Computed values

Formula, Space group, System, Functional, Remark, Calculated band gap [eV], experiment
ordered In0.5Al0.5N, "P3m1, trigonal", +1.5% [0001] uniaxial strain, DSH, -, 1.7, "In0.5Al0.5N (alloy, wurtzite, P63mc): optical gap 2.56 eV (film, sputtered on sapphire, degenerate n-type 10^20-10^21 cm-3, Burstein-Moss shifted)"
ordered BeSn0.5Si0.5As2, "I-4, tetragonal", "+1.6% biaxial strain in (110), no Poisson relaxation", evGW0@r2SCAN, -, 1.3, -
CoLa, "Cmcm, orthorhombic", -, HSE, -, 0.0, -
HfSnO4, Cmmm, -3% biaxial strain in the (001) plane, DD-r2SCANH, -, 5.3, -
ordered Sr0.5Ba0.5S0.5Se0.5, "R3m, rhombohedral", -, LC-ωPBE, -, 7.7, -
ordered Ga0.75Al0.25As0.25Sb0.75, "Cm, monoclinic", -, PBE0, -, 1.4, -
Sn5SiP6, Cm, -, r2SCAN+rVV10, doubtful: the gap is so narrow that the bands may be crossed or inverted, 0.1, -
rock-salt tantalum(IV) carbide, -, under biaxial strain of -0.8% in the (110) plane, HSE, -, 0.0, -
ordered In0.25Ga0.75As0.25Sb0.75, "P3m1, trigonal", -, HISS, -, 0.0, -
ordered In1.5Ga0.5Se3, "R3, rhombohedral", -, optB88-vdW, -, 0.0, -
SSb, "P-3m1, trigonal", applied [11-20]–[0001] shear of +1.5%, PBEsol+D3(BJ), -, 0.0, -
CGe9, "R3m, rhombohedral", -, HSE, -, 0.0, -
Ti4Ni4In2BiSb, I-4, "-1.5% biaxial strain in the (001) plane, other dimensions held", HSE, -, 0.6, -
As2Pd2Sr, "I4/mmm, tetragonal", -, OFR2, -, 0.0, "band gap 0 eV (a metal, no gap)"
ordered Cd0.8Hg0.2Se, "R3m, rhombohedral", -, HSE, -, 0.9, -
AgRuSnZn, "F-43m, cubic", constrained to the RuRhZnSn lattice, r2SCAN+SOC, -, 0.0, -
AgPt2Zn, "P4/mmm, tetragonal", -, HSE, -, 0.0, -
GaAl2As2Sb, I-4m2, +2.25% uniaxial strain along [100], HSE, -, 1.5, -
NbNi6Al, P-6m2, -, DFT-LDA, -, 0.0, -
Br3CsK2, "Immm, orthorhombic", -, revM06, -, 6.7, -
AlAu2Zr, "P4/mmm, tetragonal", constrained to the Au2AgAl lattice, GGA-PBEsol, -, 0.0, -
CGe3PbSi2Sn, "Cm, monoclinic", -, HISS, -, 0.0, -
Al4Ni5Sc, "P4/mmm, tetragonal", -, r²SCAN, -, 0.0, -
C2GaGeZr4, "P-6m2, hexagonal", constrained to the Zr4GaSnC2 lattice, HSE03, -, 0.0, -